Crystal & Space group & Case & Method & Remark & Result & experiment \\
\hline
RuNiAl$_2$ & P4/mmm & - & PBEsol & - & volume 13 Å3/atom & - \\
rutile GeO2 & P42/mnm & Ga substituting for Ge, 1 in 8 & SevenNet-0 (machine-learned potential) & - & energy of substitution 1.2 eV & - \\
Na$_6$PbO$_5$ & I4mm & (100) facet, 7.8 Å slab & PBE & - & average nearest-neighbor distance 2.205 Å; film thickness t from the outermost nuclear positions 7.637 Å; minimum atomic pair distance r$_{min}$ 2.119 Å & - \\
fcc Hf & - & (110) facet, 14.0 Å slab & PBE & - & density of electronic states g(E) within roughly 0.2 eV on either side of the Fermi level 1.346 states/eV per atom & - \\
Zr3TiN2 & Amm2 & (010) surface, 11.5 Å film & r²SCAN & - & density of electronic states g(E) within roughly 0.2 eV on either side of the Fermi level 0.762 states/eV per atom & - \\
Al3PAs2 & P3m1 & neutral P vacancy, 54-atom cell & PBE & - & mean radial shift ⟨Δr⟩ of the defect's first neighbours (negative if inward) -0.128 Å; maximum host-atom displacement 0.464 Å & - \\
W$_2$SeTe$_3$ & Pm & bismuth-on-tellurium substitution (BiTe) (site 1 of 6), substituted fraction x = 1/12 & rev-vdW-DF2 & - & density of electronic states g(E) within roughly 0.4 eV on either side of the Fermi level 0.328 states/eV per atom & - \\
MgZn$_3$O$_4$ & P3m1 & neutral zinc vacancy (VZn) (site 2 of 3), 32 atoms/cell & vdW-DF-C09 & doubtful: the moment doesn't fit the electron count, so bands are partly filled on this k-mesh & calculated widest gap in the density of states around E$_F$ 1.446 eV; calculated energy gap between occupied and unoccupied states 0.000 eV & MgZn3O4 (alloy, P63mc): band gap 3.83 eV (film, optical absorption) \\
CoNiPt6Si8 & Cm & - & r²SCAN & - & crystallographic density D$_x$ 11.04 g cm⁻³; average nearest-neighbor distance 2.359 Å; a-axis lattice constant 10.91 Å; b-axis length 7.045 Å; unit-cell parameter c 8.028 Å; angle between the a and c axes of the conventional cell 132.5 degrees & - \\
WSSe & R3m & 2D slab, 2L & SCAN & doubtful & CBM depth below vacuum 3.4 eV & - \\
zinc-blende ZnS & F-43m & - & PBEsol & - & a-axis lattice constant 5.358 Å; crystallographic density D$_x$ 4.208 g cm⁻³; average nearest-neighbor distance 2.320 Å; avg. distance from Zn to its 4 NNs 2.320 Å & a = 5.409 Å (β, 300 K), density 4.1 g/cm³ (β (cubic), theoretical density) \\
Ti$_2$CN & Pmm2 & neutral nitrogen self-interstitial (N$_\text{i}$), 32 atoms/cell & PBE & - & maximum host-atom displacement 1.266 Å & - \\
TiSnF$_8$ & Cmmm & - & PET-MAD-S 1.6+D3(BJ) (machine-learned potential) & - & volume 13 Å3/atom & - \\
LiMg$_3$Ag$_4$ & Im$\bar{3}$m & manganese-on-lithium substitution (MnLi), substituted fraction x = 1/4 & PBE & - & a-axis lattice constant 6.608 Å; doped-site bond distance d$_{avg}$, averaged over the 8 nearest neighbours 2.855 Å; lattice volume change on a per-atom basis -0.068 % & - \\
CaF2-type CoSi$_2$ & - & (111) facet, 12.3 Å slab & revPBE & - & density of electronic states g(E) within roughly 0.2 eV on either side of the Fermi level 0.514 states/eV per atom & - \\
MgCu2O3 & Pmmn & - & PBE & - & volume 10 Å3/atom & volume 9.94 Å³/atom (diffraction) \\